Computed values

We ran BEEF-vdW on Au₂Er [I4/mmm, tetragonal] and found that its cell volume per atom is 21 Å^3/atom. When Au2Er (I4/mmm) is measured, the volume is 19.94 Å³/atom (diffraction). When cerium hexaboride [Pm3̄m, cubic] is calculated with BEEF-vdW, the cell volume per atom is 10 Å^3/atom. In the lab, it shows a volume of 10.16 Å³/atom (338 K, diffraction). When Sn₃Zr₅ [P6₃/mcm, hexagonal] is calculated with B3LYP, the cell volume per atom is 23 Å^3/atom. When Zn₂CaP₂ [P3̄m1, trigonal] is calculated with BEEF-vdW, the cell volume per atom is 20 Å^3/atom. As measured, it has a volume of 19.31 Å³/atom (diffraction). We ran MS2 on θ-iron carbide and found that its cell volume per atom is 9 Å^3/atom. Experiment gives it a volume of 9.67 Å³/atom (120 K, diffraction). When K₂CeP₂O₈ [I4₁/amd, tetragonal] is calculated with PBE, the cell volume per atom is 17 Å^3/atom. Experiment gives it a volume of 15.86 Å³/atom (diffraction). When diamond (carbon) is calculated with rVV10, the cell volume per atom is 6 Å^3/atom. Experiment gives C (Fd-3m) a volume of 5.67 Å³/atom (323 K, diffraction). When Cr [Im-3m] is calculated with r2SCANh, the cell volume per atom is 14 Å^3/atom. Experimentally, Cr (Im-3m) has a volume of 11.99 Å³/atom (diffraction). We ran HSE06+D3 on rock-salt calcium sulphide and found that its cell volume per atom is 22 Å^3/atom. Experiment gives it a volume of 23.03 Å³/atom (diffraction). When B32 InLi is calculated with rVV10, the cell volume per atom is 21 Å^3/atom. Measurements on it find a volume of 19.53 Å³/atom (diffraction). We ran OFR2 on rock-salt calcium selenide and found that its cell volume per atom is 25 Å^3/atom. We ran BLYP on fluorite-type lanthanum dihydride [Fm3̄m, cubic] and found that its cell volume per atom is 16 Å^3/atom. As measured, it has a volume of 15.17 Å³/atom (diffraction).